DFT results

Task: estimate the HSEsol result for β-Ga₂Se₃ in Cc, monoclinic.
Answer: unit-cell edge length a 6.644 Å, b 11.666 Å, unit cell dimension c 6.621 Å and ∠(a, c) 108.64 degrees
When it is measured, a = 6.66 Å (diffraction structure determination, on the paper's own axes).

Q: What does optB86b-vdW give for xenotime YbPO₄?
A: The unit-cell edge length a is 6.858 Å and the unit cell dimension c is 6.028 Å.
Experiment gives YbPO4 (I41/amd) a = 6.824, c = 5.98 Å (zircon).

Q: What does HSE06+D3 give for alpha-Zn₂BaAs₂?
A: The unit-cell edge length a is 9.827 Å, the b is 4.178 Å and the unit cell dimension c is 10.745 Å.
When it is measured, a = 10.01, b = 4.246, c = 10.91 Å (diffraction, on the paper's own axes).

Task: estimate the DFT (LDA) result for orthorhombic YF₃.
Answer: unit-cell edge length a 6.303 Å, b 6.746 Å and unit cell dimension c 4.262 Å
As measured, it has a = 6.367, b = 6.858, c = 4.393 Å (orthorhombic beta-YF3 type, 293 K, Pnma setting, X-ray diffraction, on the paper's own axes).

Task: estimate the DFT (LDA) result for L21 SnNbNi₂.
Answer: unit-cell edge length a 6.064 Å
When it is measured, a = 6.162 Å (AlCu2Mn type, powder).

Task: estimate the r²SCAN+D3 result for red bronze Mo₃KO₉.
Answer: unit-cell edge length a 14.253 Å, b 7.655 Å, unit cell dimension c 6.371 Å and ∠(a, c) 92.43 degrees

Q: What does PBE0 give for L21 MnRu₂Ge?
A: The unit-cell edge length a is 5.976 Å.
In the lab, it shows a = 5.985 Å (powder).

Task: estimate the PBE+D3 result for Sb₂O₅ in C2/c, monoclinic.
Answer: unit-cell edge length a 12.788 Å, b 4.849 Å, unit cell dimension c 5.481 Å and ∠(a, c) 103.72 degrees
In the lab, Sb2O5 (C2/c) shows a = 12.65, b = 4.78, c = 5.42 Å (powder, X-ray diffraction, on the paper's own axes).

Task: estimate the RPBE result for Ce₆Si₄S₁₇ in P1̄, triclinic.
Answer: unit-cell edge length a 9.161 Å, b 10.233 Å, unit cell dimension c 14.645 Å, α 82.21 degrees, ∠(a, c) 86.28 degrees and unit-cell parameter γ 88.96 degrees

Q: What does SCAN give for CrOCl in Pmmn, orthorhombic?
A: The unit-cell edge length a is 3.184 Å, the b is 3.860 Å and the unit cell dimension c is 7.927 Å.
Experimentally, it has a = 3.179 Å (on the paper's own axes).

Q: What does optB86b-vdW give for wurtzite ZnS in P63mc?
A: The unit-cell edge length a is 3.814 Å and the unit cell dimension c is 6.264 Å.
In experiments on ZnS (P63mc), a = 3.819, c = 6.246 Å (2H).

Q: What does LAK give for Ca4Al6WO16 in I-43m?
A: The unit-cell edge length a is 9.381 Å.
Experimentally, it has a = 9.29 Å (diffraction).

Q: What does HSEsol give for InGdBa₂Te₅ in Cmc2₁, orthorhombic?
A: The unit-cell edge length a is 4.523 Å, the b is 20.110 Å and the unit cell dimension c is 14.068 Å.
Experimentally, InGdBa2Te5 (Cmc21) has a = 4.501, b = 20.064, c = 14.078 Å (153 K, diffraction, on the paper's own axes).

Task: estimate the revPBE+D3 result for Cs4Ge(P2Se6)2 in Pca21.
Answer: unit-cell edge length a 14.259 Å, b 7.506 Å and unit cell dimension c 24.517 Å
In experiments on it, a = 14.327, b = 7.62, c = 24.63 Å (293 K, diffraction, on the paper's own axes).

Q: What does optB86b-vdW give for K2EuSiSe5 in P21/c?
A: The unit-cell edge length a is 11.645 Å, the b is 9.772 Å, the unit cell dimension c is 8.800 Å and the ∠(a, c) is 90.69 degrees.

Q: What does hybrid DFT (HSE06) give for Heusler GaNbNi₂?
A: The unit-cell edge length a is 5.927 Å.
As measured, GaNbNi2 (Fm-3m) has a = 5.956 Å (experimental value quoted from Waki et al.).

Q: What does revPBE+D3 give for hexagonal Na₃Sb?
A: The unit-cell edge length a is 5.228 Å and the unit cell dimension c is 9.243 Å.
Experiment gives it a = 5.36, c = 9.5 Å (α, hexagonal).

Q: What does DFT (PBE) give for zinc-blende CuF?
A: The unit-cell edge length a is 4.880 Å.

Q: What does revPBE+D3 give for ceria (CeO₂)?
A: The unit-cell edge length a is 5.434 Å.
Measurements on CeO2 (Fm-3m) find a = 5.411 Å (cerianite).

Q: What does MS2 give for Cr₃B₄ in Immm, orthorhombic?
A: The unit-cell edge length a is 2.946 Å, the b is 2.983 Å and the unit cell dimension c is 12.804 Å.
Experiment gives it a = 2.949, b = 2.992 Å (powder, X-ray diffraction, on the paper's own axes).

Task: estimate the RPBE result for Ca₄PrO₁₀B₃ in Cm, monoclinic.
Answer: unit-cell edge length a 8.300 Å, b 16.369 Å, unit cell dimension c 3.689 Å and ∠(a, c) 101.56 degrees
In experiments on it, a = 8.135, b = 16.067, c = 3.602 Å (295 K, powder XRD, on the paper's own axes).

Q: What does DFT (r2SCAN) give for Rh₂S₃ in Pbcn, orthorhombic?
A: The unit-cell edge length a is 8.523 Å, the b is 6.012 Å and the unit cell dimension c is 6.171 Å.
In the lab, it shows a = 8.462, b = 5.985, c = 6.138 Å (diffraction, on the paper's own axes).

Task: estimate the r²SCAN+D3 result for AgGaTe2 in I-42d.
Answer: unit-cell edge length a 6.326 Å and unit cell dimension c 12.046 Å
In experiments on it, a = 6.3 Å (chalcopyrite, 300 K).

Q: What does revPBE give for anosovite-type Ta₃N₅?
A: The unit-cell edge length a is 3.915 Å, the b is 10.342 Å and the unit cell dimension c is 10.380 Å.
In the lab, it shows a = 3.893, b = 10.264, c = 10.264 Å (diffraction, on the paper's own axes).